1. KYS2 (#166): PBEsol on HSE06 bands + spin-orbit coupling one-third of the trace of the electron mobility tensor at 300 K 35.77 cm2/V·s, electron mobility in the ab plane at 300 K 39.29 cm2/V·s, electron mobility along the c axis at 300 K 28.74 cm2/V·s, directionally averaged electron mobility in the plane of the applied strain at T = 300 K 39.29 cm2/V·s, μe at 300 K (⊥ strained plane) 28.74 cm2/V·s
2. rock-salt SrS, +1.2% biaxial strain parallel to (001): PBEsol on HSE06 bands + spin-orbit coupling one-third of the trace of the electron mobility tensor at 300 K 50.88 cm2/V·s, directionally averaged electron mobility in the plane of the applied strain at T = 300 K 52.33 cm2/V·s, μe at 300 K (⊥ strained plane) 47.98 cm2/V·s
3. InAlP2 (#115), +1.6% biaxial strain parallel to (100): PBEsol on HSE06 bands + spin-orbit coupling one-third of the trace of the electron mobility tensor at 300 K 271.6 cm2/V·s, directionally averaged electron mobility in the plane of the applied strain at T = 300 K 294.9 cm2/V·s, μe at 300 K (⊥ strained plane) 225.2 cm2/V·s, hole mobility μh at 300 K (averaged over directions) 228.6 cm2/V·s, in-plane averaged hole mobility μh (strained plane, T = 300 K) 103.9 cm2/V·s, hole mobility perpendicular to the strained plane at 300 K 477.9 cm2/V·s; vs measured: Al0.5In0.5P (alloy, F-43m): electron mobility = 400 cm²/(V s) (1e+17 carriers per cm³, 300 K, n-type, Se-doped)
4. zinc-blende GaAs (#216), +4.5% biaxial strain parallel to (001): PBEsol on HSE06 bands + spin-orbit coupling one-third of the trace of the electron mobility tensor at 300 K 13460 cm2/V·s, directionally averaged electron mobility in the plane of the applied strain at T = 300 K 12200 cm2/V·s, μe at 300 K (⊥ strained plane) 15970 cm2/V·s, hole mobility μh at 300 K (averaged over directions) 1726 cm2/V·s, in-plane averaged hole mobility μh (strained plane, T = 300 K) 942.7 cm2/V·s, hole mobility perpendicular to the strained plane at 300 K 3293 cm2/V·s; vs measured: unstrained GaAs (F-43m): electron mobility = 8000 cm²/(V s) (295 K, Hall mobility), hole mobility = 400 cm²/(V s) (300 K, handbook's upper value for pure samples)
5. GaBP2 (R3m), +2% biaxial strain in the (0001) plane: PBEsol on HSE06 bands + spin-orbit coupling one-third of the trace of the electron mobility tensor at 300 K 330.2 cm2/V·s, directionally averaged electron mobility in the plane of the applied strain at T = 300 K 335.4 cm2/V·s, μe at 300 K (⊥ strained plane) 319.8 cm2/V·s, hole mobility μh at 300 K (averaged over directions) 469.2 cm2/V·s, in-plane averaged hole mobility μh (strained plane, T = 300 K) 592.8 cm2/V·s, hole mobility perpendicular to the strained plane at 300 K 222.2 cm2/V·s
6. wurtzite ZnO (#186): PBEsol on HSE06 bands + spin-orbit coupling one-third of the trace of the electron mobility tensor at 300 K 303.4 cm2/V·s, electron mobility in the ab plane at 300 K 325.3 cm2/V·s, electron mobility along the c axis at 300 K 259.7 cm2/V·s, directionally averaged electron mobility in the plane of the applied strain at T = 300 K 325.3 cm2/V·s, μe at 300 K (⊥ strained plane) 259.7 cm2/V·s; vs measured: electron mobility = 200 cm²/(V s) (wurtzite, bulk), electron mobility = 150 cm²/(V s) (wurtzite, single crystal, in the basal plane, 300 K, Hall mobility), electron mobility = 170 cm²/(V s) (wurtzite, single crystal, along c, 300 K, Hall mobility)
7. Al2PAs (P-4m2): PBEsol on HSE06 bands + spin-orbit coupling one-third of the trace of the electron mobility tensor at 300 K 637.0 cm2/V·s, electron mobility in the ab plane at 300 K 534.2 cm2/V·s, electron mobility along the c axis at 300 K 842.8 cm2/V·s, directionally averaged electron mobility in the plane of the applied strain at T = 300 K 534.2 cm2/V·s, μe at 300 K (⊥ strained plane) 842.8 cm2/V·s, hole mobility μh at 300 K (averaged over directions) 149.6 cm2/V·s
8. Zn2STe (#156), -2% biaxial strain parallel to (0001): PBEsol on HSE06 bands + spin-orbit coupling one-third of the trace of the electron mobility tensor at 300 K 475.3 cm2/V·s, directionally averaged electron mobility in the plane of the applied strain at T = 300 K 444.7 cm2/V·s, μe at 300 K (⊥ strained plane) 536.4 cm2/V·s, hole mobility μh at 300 K (averaged over directions) 172.3 cm2/V·s, in-plane averaged hole mobility μh (strained plane, T = 300 K) 243.6 cm2/V·s, hole mobility perpendicular to the strained plane at 300 K 29.80 cm2/V·s
9. TiSiC2 (R3m): PBEsol on HSE06 bands + spin-orbit coupling one-third of the trace of the electron mobility tensor at 300 K 63.89 cm2/V·s, electron mobility in the ab plane at 300 K 67.20 cm2/V·s, electron mobility along the c axis at 300 K 57.26 cm2/V·s, hole mobility μh at 300 K (averaged over directions) 45.69 cm2/V·s, basal-plane hole mobility at 300 K 30.45 cm2/V·s, c-axis μp at 300 K 76.16 cm2/V·s
10. 1T-SnS2, -2% biaxial strain parallel to (0001): PBEsol on HSE06 bands + spin-orbit coupling one-third of the trace of the electron mobility tensor at 300 K 75.58 cm2/V·s, directionally averaged electron mobility in the plane of the applied strain at T = 300 K 83.41 cm2/V·s, μe at 300 K (⊥ strained plane) 59.91 cm2/V·s, hole mobility μh at 300 K (averaged over directions) 28.54 cm2/V·s, in-plane averaged hole mobility μh (strained plane, T = 300 K) 37.24 cm2/V·s, hole mobility perpendicular to the strained plane at 300 K 11.14 cm2/V·s; vs measured: unstrained SnS2 (P-3m1): electron mobility = 50 cm²/(V s) (single crystal)
11. ScAlN2 (#166), -1.6% biaxial strain parallel to (0001): PBEsol on HSE06 bands + spin-orbit coupling one-third of the trace of the electron mobility tensor at 300 K 525.8 cm2/V·s, directionally averaged electron mobility in the plane of the applied strain at T = 300 K 506.5 cm2/V·s, μe at 300 K (⊥ strained plane) 564.4 cm2/V·s, hole mobility μh at 300 K (averaged over directions) 311.6 cm2/V·s, in-plane averaged hole mobility μh (strained plane, T = 300 K) 164.7 cm2/V·s, hole mobility perpendicular to the strained plane at 300 K 605.3 cm2/V·s
12. rock-salt CaS (Fm-3m): PBEsol on HSE06 bands + spin-orbit coupling one-third of the trace of the electron mobility tensor at 300 K 80.79 cm2/V·s